Simulation summary

Within PBEsol, Ge2 Ni6 P1 (space group No. 189) (-1% biaxial strain in the (0001) plane) is found to have a density of states within about 0.2 eV of the Fermi level of 0.232 states/eV per atom, an energy relative to the unstrained cell of 1.356 meV/atom and a mean in-plane stress, positive in tension of -1.519 GPa.
Within HSE06, O (space group No. 154) is found to have a calculated band gap of 5.98 eV.
cubic SrTiO$_3$ (space group No. 221) (-1.6% biaxial strain in the (001) plane) was studied in LDA, where its energy relative to the unstrained cell equals 8.695 meV/atom and its mean in-plane stress, positive in tension equals -7.487 GPa.
Within SCAN, InN (indium nitride) (+2.4% biaxial strain in the (0001) plane) is found to have a volume of 16.0 Å³ per atom. In the lab, unstrained InN (P63mc) shows a volume of 15.39 Å³/atom (diffraction).
Within r2SCAN, Ti2V2Si3Ge (space group Pmmm) is found to have a volume of 14.0 Å³ per atom.
Within r2SCAN, Hf3ZrCAs3 (space group Amm2) is found to have a density of states within about 0.2 eV of the Fermi level of 0.348 states/eV per atom.
Within PBEsol, Al1 Ga7 P6 Sb2 (space group No. 6) (-2% biaxial strain in the (001) plane) is found to have a lattice constant a of 9.268 Å, a lattice constant b of 3.872 Å, a lattice constant c of 9.601 Å, a density of 4.558 g/cm³, a mean distance to the nearest neighbour of 2.369 Å and a shortest distance from Al to its first shell of neighbours of 2.308 Å.
Within HSE06, wurtzite CdS (space group P63mc) (-1.5% biaxial strain in the (0001) plane) is found to have a calculated band gap of 2.13 eV. Experimentally, unstrained CdS (wurtzite, P63mc) has a band gap of 2.41 eV (direct).
Within PBE, γ-Ge3N4 (space group Fd-3m) (-1% uniaxial strain along [110]) (remark: doubtful) is found to have a hole mass (harmonic mean over directions) of 0.919 m_e.
Within PBE, InAlO$_3$ (indium aluminum oxide) (space group No. 194) (at 9 GPa) is found to have a lowest optical phonon at the zone centre (negative if imaginary) of 92.99 cm⁻¹, a mean electronic relative permittivity of 3.854, a long-wavelength refractive index (mean over directions) of 1.963 and a birefringence (extraordinary less ordinary index) of -0.051.
Within rSCAN, LiCa$_4$GaAs$_4$ (lithium calcium gallium arsenide) (space group No. 8) (+1.6% uniaxial strain along [001]) is found to have a calculated smallest direct gap of 0.529 eV.
Within CHGNet 0.3.0 (machine-learned potential), CoNi3Si8 (space group R-3m) (-1% uniaxial strain along [100]) is found to have a volume of 13.1 Å³ per atom.
Within PBEsol, ordered AlP$_{0.5}$As$_{0.5}$ (space group No. 160) (on the lattice of Ga2PAs) is found to have a hole mass (harmonic mean over directions) of 0.282 m_e, a shear modulus (Hill average) of 42.57 GPa, a Young's modulus (Hill average) of 109.3 GPa, an elastic constant C11 of 149.9 GPa and an elastic constant C12 of 56.24 GPa.
Within PBE, CuZr (space group Cm) (-0.75% biaxial strain in the (001) plane) is found to have a longest distance from Zr to its first shell of neighbours of 3.282 Å and a strain normal to the (001) plane of 1.136 %.
Within PET-OMat-S (machine-learned potential), PbSi (lead silicide) (space group No. 216) is found to have a bulk modulus of 40 GPa.
Within GFN1-xTB (tight binding), ordered Ge$_{0.25}$Si$_{0.75}$ (space group No. 156) (-2% biaxial strain in the (10-10) plane) is found to have a volume of 22.0 Å³ per atom.
ordered Ge$_{0.25}$Sn$_{0.75}$ (space group No. 12) (at 2 GPa) was studied in r2SCAN, where its lattice constant a equals 14.70 Å, its lattice constant b equals 4.433 Å, its lattice constant c equals 7.689 Å, its density equals 5.771 g/cm³, its mean distance to the nearest neighbour equals 2.638 Å and its mean distance from the Sn site to its 4 nearest neighbours equals 2.752 Å.
cubic K$_3$Bi (space group No. 225) (+2% uniaxial strain along [110]) was studied in r2SCAN, where its volume equals 40.2 Å³ per atom. Measurements on unstrained K3Bi (P63/mmc) find a volume of 45.17 Å³/atom (diffraction).
Cu6S2HCl (space group C2) was studied in PBEsol, where its density equals 5.777 g/cm³, its mean distance to the nearest neighbour equals 1.945 Å, its lattice constant a equals 6.555 Å, its lattice constant b equals 5.518 Å, its lattice constant c equals 7.694 Å and its β of the conventional cell equals 95.55 °.
A nanosheet of In8 S1 Se5 Te2 was studied in PBEsol, where its ionization potential equals 5.82 eV.
Within LDA, wurtzite AlN (space group P63mc) (+0.75% biaxial strain in the (0001) plane) is found to have an energy relative to the unstrained cell of 1.644 meV/atom and a mean in-plane stress, positive in tension of 3.417 GPa.
Within r2SCAN, K2 Nb1 O6 Sb1 (space group No. 6) (+3% shear strain between [100] and [010]) is found to have a mean electron mass of 0.27 electron masses.
ordered Mg$_{0.5}$Hg$_{0.5}$Cl$_2$ (space group No. 115) was studied in GW (G0W0 from PBE), where its calculated band gap equals 4.28 eV.
intermetallic CeAl$_4$ (space group No. 139) was studied in r²SCAN+rVV10 (remark: doubtful), where its density of states within about 0.2 eV of the Fermi level equals 0.725 states/eV per atom and its spin polarisation near the Fermi level equals 32.36 %.
Within PBE, MnGa$_2$O$_4$ (manganese gallium oxide) (space group No. 227) (remark: not the ground state; doubtful) is found to have a hole mass (harmonic mean over directions) of 0.910 m_e.
Within r²SCAN+rVV10, NbWSn$_2$S$_8$ (niobium tungsten tin sulfide) (space group No. 156) (at 6 GPa) (remark: doubtful) is found to have a density of states within about 0.4 eV of the Fermi level of 0.232 states/eV per atom.
CdGePSb (space group R3m) was studied in PET-OMAD-S (machine-learned potential), where its energy of formation equals 0.19 eV per atom.
Within LDA, GeBi2Sb2Te7 (space group P3m1) (+2% biaxial strain in the (0001) plane, other dimensions held) (remark: doubtful: the gap is so narrow that the bands may be inverted) is found to have a hole mass (harmonic mean over directions) of 0.074 m_e.
intermetallic Fe$_5$Pt$_3$ (space group No. 65) (on the lattice of Fe5Co3) was studied in PBE, where its mean distance to the nearest neighbour equals 2.428 Å and its mean distance from the Pt site to its 8 nearest neighbours equals 2.479 Å.
Within revPBE, intermetallic PtSn$_4$ (space group No. 68) is found to have a volume of 25.6 Å³ per atom. In experiments on PtSn4 (Ccce), the volume is 23.39 Å³/atom (diffraction).
Within WC, K1 La1 O6 Ti1 Zr1 (space group No. 10) is found to have a calculated band gap of 2.07 eV.
Within PBE, AuGaSe$_2$ (gold gallium selenide) (space group No. 12) is found to have a mean distance from the Se site to its 5 nearest neighbours of 2.713 Å.